Computed values

Within SOGGA, Ga4Al2N3P3 (P2) is found to have a calculated E_LUMO − E_HOMO of 0.000 eV.

Within r2SCAN+SOC, ZrNb2WN4 (P3m1) is found to have a mean density of states in a window of roughly ±0.4 eV centred on EF of 0.302 states/eV per atom.

The Si_C defect in Ti3AlC (Cmcm) (1 in every 6 substituted) was studied in r2SCAN, where its lattice parameter along the a axis equals 3.181 Å, its unit-cell edge length b equals 10.76 Å, its lattice constant c equals 8.674 Å, its mean distance between the dopant and its 6 nearest neighbours equals 2.366 Å and its change in average atomic volume equals 3.433 %.

Pd substituting for Rh in TiRh3 (Pm-3m) (1 in 24) was studied in PBEsol, where its ΔE_sub equals 0.02 eV.

Within vdW-DF2, Y4SnSbSe2 (P2/m) is found to have a mean density of states in a window of roughly ±0.4 eV centred on EF of 0.333 states/eV per atom.

Hf5Pt3 (P63/mcm) was studied in MS-PBEl, where its mean density of states in a window of roughly ±0.4 eV centred on EF equals 0.847 states/eV per atom.

Within LDA, the Ca_Ba defect in BaB6 (Pm-3m) (1 in every 8 substituted) is found to have a calculated E_LUMO − E_HOMO of 0.000 eV.

Ti3In (Pmmn) was studied in PBEsol, where its mean density of states in a window of roughly ±0.2 eV centred on EF equals 0.897 states/eV per atom.

Within HSE06, the Ni_Ag defect in PtAgCu2 (P4/mmm) (1 in every 8 substituted) is found to have a ΔE_sub of 0.67 eV.

Within PBEsol, an Ag2PdCoF6(1 1 0) slab (P-1) (9.6 Å slab) is found to have a magnetization M of 0.30 μ_B/atom.

In experiments on ZrGeO4 (I41/a), the volume is 10.41 Å³/atom (diffraction). Within PBEsol, scheelite ZrGeO4 is found to have a volume per atom of 10.4 Å³ per atom.

Measurements on undoped MgGeO3 (Pbca) find an optical gap of 5.68 eV (polycrystal, 295 K, diffuse reflectance). Within GW (G0W0@r2SCAN), the Fe_Ge defect in post-perovskite MgGeO3 (Cmcm) (1 in every 6 substituted) (remark: doubtful: the run may have ended in a false, metastable or unconverged electronic or spin state) is found to have a calculated max. energy gap near EF of 2.164 eV and a calculated E_LUMO − E_HOMO of 2.164 eV.

Within TASK, an ultrathin sheet of Sn2Pt2SSe7 (Cm) (2-layer) is found to have a reciprocal of the direction-averaged inverse hole effective mass of 0.454 m0.

Sc3Si2 (P4/mbm) was studied in HISS, where its mean density of states in a window of roughly ±0.4 eV centred on EF equals 0.564 states/eV per atom.

Pb substituting for Nb in Nb3Ir (Pm-3n) (1 in 24) was studied in r2SCAN, where its lattice parameter along the a axis equals 5.163 Å, its mean distance between the dopant and its 14 nearest neighbours equals 3.042 Å and its change in average atomic volume equals 0.737 %.

Within r2SCAN, an YScAuAg(1 1 0) slab (P4mm) (7.3 Å slab) is found to have a γ_surf of 1.15 J m-2.